First-principles data

1. orthorhombic intermetallic NiRu3Os2Ir2 [No. 65]: DFT-PBE volume 13.8 Å³/atom
2. monoclinic MgTeO4 [No. 13]: DFT-r2SCAN volume 11.0 Å³/atom
3. monoclinic MnMoO4·H2O [No. 15]: r²SCAN+U+rVV10 volume 12.2 Å³/atom
4. tetragonal YSbTe [No. 129]: DFT-PBE volume 28.4 Å³/atom
5. CsFe2O4 [I-4]: DFT-r2SCAN volume 19.1 Å³/atom
6. tetragonal Mn2ZnGe (manganese zinc germanide) [No. 139]: DFT-r2SCAN volume 14.1 Å³/atom
7. tetragonal rubidium tetrafluoroaluminate [No. 127]: DFT-r2SCAN volume 13.7 Å³/atom; vs experimental value: volume 13.75 Å³/atom (diffraction)
8. hexagonal boron nitride [No. 187]: r²SCAN+rVV10 volume 8.8 Å³/atom; vs experimental value: BN (F-43m): volume 5.91 Å³/atom (diffraction)
9. Ba3Pt3F16 [P-1]: DFT-r2SCAN volume 15.1 Å³/atom
10. cubic NiZrF6 (nickel zirconium fluoride) [No. 225]: DFT-PBE volume 16.5 Å³/atom
11. orthorhombic K2FeH7 (potassium iron hydride) [No. 44], nonmagnetic calculation: DFT-r2SCAN volume 13.6 Å³/atom
12. Mo2Al3Si [C2]: DFT-PBE volume 14.9 Å³/atom
13. CsLa3O5 [R3m]: r²SCAN+rVV10 volume 18.7 Å³/atom
14. tetragonal CaCo2B2 (calcium cobalt boride) [No. 139]: DFT-r2SCAN volume 12.4 Å³/atom
15. monoclinic Rb3Pt2Sc3S10 (rubidium platinum scandium sulfide) [No. 8]: DFT-r2SCAN volume 25.4 Å³/atom
16. triclinic Li4Ni3Mn3O10 (lithium nickel manganese oxide) [No. 2]: r²SCAN+rVV10 volume 8.7 Å³/atom